Calculated properties

At the DFT-LDA level, hexagonal GeSb4Te7 (#164) (under uniaxial strain of -1% in the [0001] direction) shows an energy relative to the unstrained structure of 0.418 meV atom⁻¹ and a uniaxial stress (tension positive) of -0.445 GPa. At the r²SCAN level, Sr (#229) shows a mean density of states in a window of roughly ±0.2 eV centred on EF of 1.618 states/eV per atom, a mean Fermi speed of 2.966 10⁵ m/s, a shear modulus (VRH average) of 4.16 GPa, a polycrystalline Young's modulus (Hill) of 11.04 GPa, an elastic modulus C11 of 11.46 GPa and an elastic modulus C12 of 10.30 GPa. In the lab, Sr (Fm-3m) shows a shear modulus of 6.03 GPa and a Young's modulus of 15.7 GPa. At the rSCAN level, Pb3Y (#221) shows a mean Fermi speed of 6.368 10⁵ m/s. At the HSE level, B4SbP3 (#215) (remark: doubtful: the step to a band edge, which was taken from another method's bands, may not hold here) shows a theoretical Eg of 1.64 eV. According to rev-vdW-DF2, PbZnSSe (P3m1) has a unit-cell parameter a of 3.929 Å, a lattice parameter c of 7.320 Å, a mass density of 6.509 g cm⁻³, a mean nearest-neighbor separation of 2.610 Å, a shortest Se–X distance (X in the first shell) of 2.844 Å and a first-shell Se bond distance (max.) of 3.152 Å. According to GGA-PBEsol, TaTiRu3Co3 (P4mm) has a cell volume per atom of 12.7 Å3/atom. At the GW (G0W0@PBE) level, anatase TiO2 (I41/amd) (+2% biaxial strain in the (001) plane, other dimensions held) shows a theoretical smallest direct gap of 3.748 eV. In experiments on unstrained TiO2 (anatase, I41/amd), the smallest direct gap is 3.98 eV (experiment quoted from earlier work). According to r²SCAN, NaK3Te2O8 (#164) has a mass density of 3.580 g cm⁻³, a mean nearest-neighbor separation of 2.034 Å, a unit-cell parameter a of 6.040 Å, a lattice parameter c of 7.686 Å and an average nearest-neighbor distance at the 4-coordinate Te site of 1.819 Å. At the r2SCAN+rVV10 level, Na2S (#225) (at 4 GPa) shows a cell volume per atom of 20.5 Å3/atom. When Na2S (Fm-3m) at ambient pressure is measured, the volume is 23.39 Å³/atom (diffraction). According to B3LYP, GaAlSc2N4 (#8) has a theoretical smallest direct gap of 3.106 eV. At the rev-vdW-DF2 level, SbB7N8 (#35) shows a theoretical Eg of 0.00 eV. At the SevenNet-0 (machine-learned potential) level, sillimanite (Al2SiO5) (#62) (under biaxial strain of +1.5% in the (100) plane) shows a cell volume per atom of 10.9 Å3/atom. When unstrained Al2SiO5 (Pnma) is measured, the volume is 10.38 Å³/atom (298 K, diffraction). According to AM05, rock-salt AgBr (#225) (remark: without LO-TO splitting) has an ω_max(Γ) of 83 1/cm. Experiment gives it a highest zone-centre phonon of 85 cm⁻¹ (25 K, far-infrared reflection). At the PBE+D3(BJ) level, Zn4CuAs3 (#187) shows a theoretical Eg of 0.00 eV. At the GGA-PBEsol level, B1 RbCl shows a bulk modulus K of 17 GPa. As measured, RbCl (Fm-3m) has a bulk modulus of 16.3 GPa (295 K, average of room-temperature measurements in Landolt-Börnstein). At the GGA-PBEsol level, CoTi (#221) (at 4 GPa) shows a mean Fermi speed of 3.324 10⁵ m/s. According to PBE+D3, ordered ZnSe0.25Te0.75 (#115) has a hole effective mass (harmonic mean over directions) of 0.191 m0. At the GGA-PBEsol level, Ti2SrBaO6 (#123) shows an electron effective mass m* of 0.55 m0. At the GGA-PBEsol level, Cu6Au (#166) (under uniaxial strain of -1% in the [0001] direction) shows a unit-cell parameter a of 2.639 Å, a lattice parameter c of 42.96 Å, a mass density of 11.12 g cm⁻³, a mean nearest-neighbor separation of 2.504 Å, a shortest Au–X distance (X in the first shell) of 2.639 Å and a first-shell Au bond distance (max.) of 2.719 Å. At the PET-OMAD-S (machine-learned potential) level, Zr4HfCN4 (#166) (uniaxial ε_[0001] = +4.5%, ε⊥ = 0) shows an energy relative to the unstrained structure of 26.72 meV atom⁻¹ and a uniaxial stress (tension positive) of 15.35 GPa. According to GGA-PBEsol, B2 AlIr (#221) has a cell volume per atom of 13.4 Å3/atom. At the r²SCAN level, ordered Ga0.5Al0.5P (#8) (under uniaxial strain of +1.2% in the [010] direction) shows a first-shell Al bond distance (max.) of 2.376 Å and an average transverse strain of -0.280 %. According to GGA-PBE, Ta2O5 (#55) (shear strain of +2.4% between the [100] and [010] directions) has a theoretical smallest direct gap of 3.045 eV. In experiments on unstrained Ta2O5 (Amm2), the band gap is 4.0 eV (powder, diffuse reflectance). According to TPSS, Al2In3N2Sb3 (#44) has a mean density of states in a window of roughly ±0.2 eV centred on EF of 0.161 states/eV per atom. At the PET-OMat-S (machine-learned potential) level, CuNb2 (#123) shows a cell volume per atom of 18.3 Å3/atom. According to GFN1-xTB (tight binding), CoNi3Si4 (Pm) (+3% shear strain between [100] and [010]) has an energy relative to the unstrained structure of 2.116 meV atom⁻¹ and a τ of 1.691 GPa. At the PET-OMat-S (machine-learned potential) level, MgGeN2 (P3m1) (-1.6% uniaxial strain along [0001]) shows an energy relative to the unstrained structure of 2.621 meV atom⁻¹ and a uniaxial stress (tension positive) of -4.136 GPa. At the r2SCAN+rVV10 level, LaOBiTe2 (#129) (remark: without LO-TO splitting) shows an ω_max(Γ) of 422 1/cm. According to SevenNet-l3i5 (machine-learned potential), AlGa5N6 (#8) (under biaxial strain of -1.2% in the (001) plane) has an energy relative to the unstrained structure of 3.372 meV atom⁻¹ and an average in-plane normal stress (+ tensile, − compressive) of -3.964 GPa. According to DFT-LDA, epsilon-Fe2N-type W2C has a mean density of states in a window of roughly ±0.2 eV centred on EF of 0.586 states/eV per atom. At the PW91 level, Al3GaTiZr3 (#6) shows a DOS(EF) of 0.755 states/eV per atom. According to GGA-PBE, Ga2InAs3 (#44) has a formation energy from the elements of -0.30 eV atom⁻¹.